Within GGA-PBE, the (010) surface of Sn2STe in Cm (6.4 Å film) is found to have an electron affinity of 4.1 eV.
Within PBE+D3, a neutral Cd interstitial in MgCdZn2O4 in P3m1 (32-atom cell, from the pure elements) (remark: doubtful: it includes the strain energy of another functional's geometry) is found to have a formation energy of 3.2 eV.
Within PW91, a (001)-oriented beta-manganese(IV) oxide surface in P4_2/mnm (7.1 Å film) (remark: not the ground state) is found to have a density of states within about 0.2 eV of the Fermi level of 0.519 states/eV per atom, a spin polarisation near the Fermi level of 41.89 % and a largest spin moment on one atom of 2.639 μB.
a (11-20)-oriented wurtzite zinc telluride surface in P6_3mc (10.7 Å film) was studied in HSE06@PBE, where its theoretical band gap equals 2.8 eV. When ZnTe (P63mc) is measured, the optical gap is 3.13 eV (nanostructure, 1.5 nm, (11-20) face, UV-Vis absorption).
Within GGA-PBEsol, Sn_Sb in In4P2AsSb in P1 (1 in 4) is found to have a theoretical gap between filled and empty levels of 0.000 eV.
InGaSe2 in R3m was studied in PET-MAD-S 1.6+D3(BJ) (machine-learned potential), where its volume equals 27 Å³ per atom.
Within r²SCAN, a (010)-oriented tantalum(V) oxide surface in Cmmm (6.6 Å film) is found to have an electron affinity of 3.5 eV. In experiments on Ta2O5 (phase not stated), the electron affinity is 3.3 eV.
V_Te× in a sheet of indium(II) telluride (36-atom cell) was studied in GGA-PBEsol, where its ionization energy equals 5.3 eV.
S_Se× (site 2 of 2) in Hg6SSe2Te3 in P3m1 (36-atom cell, from the pure elements) was studied in WC (remark: doubtful: it includes the strain energy of another functional's geometry), where its formation energy equals 0.1 eV.
Within GGA-PBEsol, HfVN2 in P-6m2 is found to have a density of states within about 0.2 eV of the Fermi level of 0.435 states/eV per atom and a mean Fermi velocity of 3.329 10⁵ m/s.
a (100)-oriented Cd5S3Se2 surface in I-4m2 (4.2 Å film) was studied in GGA-PBEsol, where its electron affinity equals 3.9 eV.
Within MACE-MPA-0 (machine-learned potential), Zr2SnGeSi2N8 in Pm is found to have a volume of 14 Å³ per atom.
a (100)-oriented In2GaP3 surface in I-4m2 (4.0 Å film) was studied in GGA-PBEsol, where its mean distance to the nearest neighbour equals 2.397 Å, its distance between the film's outermost nuclei equals 2.646 Å and its shortest distance between two atoms equals 2.288 Å.
Cu2GaAlO4 in C2/m (under +2.4% of biaxial strain in the (10-10) plane) was studied in r²SCAN0, where its theoretical widest gap near the Fermi level equals 3.623 eV and its theoretical gap between filled and empty levels equals 3.623 eV. In experiments on unstrained CuAl0.5Ga0.5O2 (alloy, R-3m), the band gap is 2.84 eV (optical absorption).
Ti2HfCN2 in Imm2 was studied in PET-OMAD-S (machine-learned potential), where its volume equals 10 Å³ per atom.
Within HSE06, a (010)-oriented ScInN2 surface in Pmmn (9.1 Å film) is found to have an ionization energy of 4.7 eV.
A (100) film of Al2O3 (about 12 Å thick, with Ga for the outermost Al) was studied in GGA-PBEsol, where its electron affinity equals 3.7 eV.
Within r²SCAN, O substituting for N (next to 1 Hf and 3 Si) in HfGeSi4N8 in F-43m (6.25% O) is found to have a theoretical widest gap near the Fermi level of 3.501 eV and a theoretical gap between filled and empty levels of 0.000 eV.
Within PET-OMAD-S (machine-learned potential), Bi4Se4I3Br in Pm is found to have a volume of 32 Å³ per atom.
A neutral Nb vacancy in TaNbO5 in Pm (28-atom cell) was studied in LDA, where its mean outward shift of the defect site's first shell of neighbours equals 0.326 Å and its largest shift of a host atom equals 1.435 Å.
A neutral Co vacancy in CoNiGe4 in R-3m (24-atom cell) was studied in optB88-vdW, where its density of states within about 0.4 eV of the Fermi level equals 0.444 states/eV per atom.
Within PW91, a (0001)-oriented SrCd2P2 surface in P-3m1 (14.6 Å film) is found to have an ionization energy of 4.2 eV.
A freestanding sheet of ZrSSe in P-3m1 (2 layers) was studied in rev-vdW-DF2, where its theoretical band gap equals 0.6 eV. When ZrSSe (P-3m1) is measured, the band gap is 1.46 eV (single crystal, n-type, approximate).
Within PET-OMat-S (machine-learned potential), CaMgSi in Pnma is found to have a formation energy of -0.4 eV per atom.
aluminium antimonide was studied in PET-OMAD-S+D3(BJ) (machine-learned potential), where its formation energy equals 0.0 eV per atom. In the lab, AlSb (F-43m) shows a formation enthalpy of -50.4 kJ/mol (298 K).
Within PBE+D4, BiSb3Se2Te3S in Cm is found to have an energy of mixing from BiSb3Se2Te4 and BiSb3Se2S4 in the Cm structure of 2.611 meV/atom.
Within GGA-PBE, Pb_In (site 1 of 4) in In5Al3P7As in Cm (10% Pb) is found to have a theoretical widest gap near the Fermi level of 0.445 eV and a theoretical gap between filled and empty levels of 0.000 eV.
alpha-MgH2 in P42/mnm was studied in PBE+D4, where its theoretical smallest direct gap equals 4.663 eV.
weberite-type Na2NiAlF7 was studied in optB88-vdW (remark: doubtful: it includes the strain energy of another functional's geometry), where its formation energy equals -3.0 eV per atom.
a (010)-oriented marcasite chromium diantimonide surface (3.4 Å film) was studied in r²SCAN (remark: not the ground state; doubtful: it includes the strain energy of another functional's geometry), where its surface energy equals 0.7 J/m².
Within LDA, PtCu in P3m1 is found to have a density of states within about 0.4 eV of the Fermi level of 0.574 states/eV per atom.
Within r²SCAN+rVV10, a sheet of MgCdCl4 in C2/m (1 layer) is found to have an electron affinity of 3.4 eV.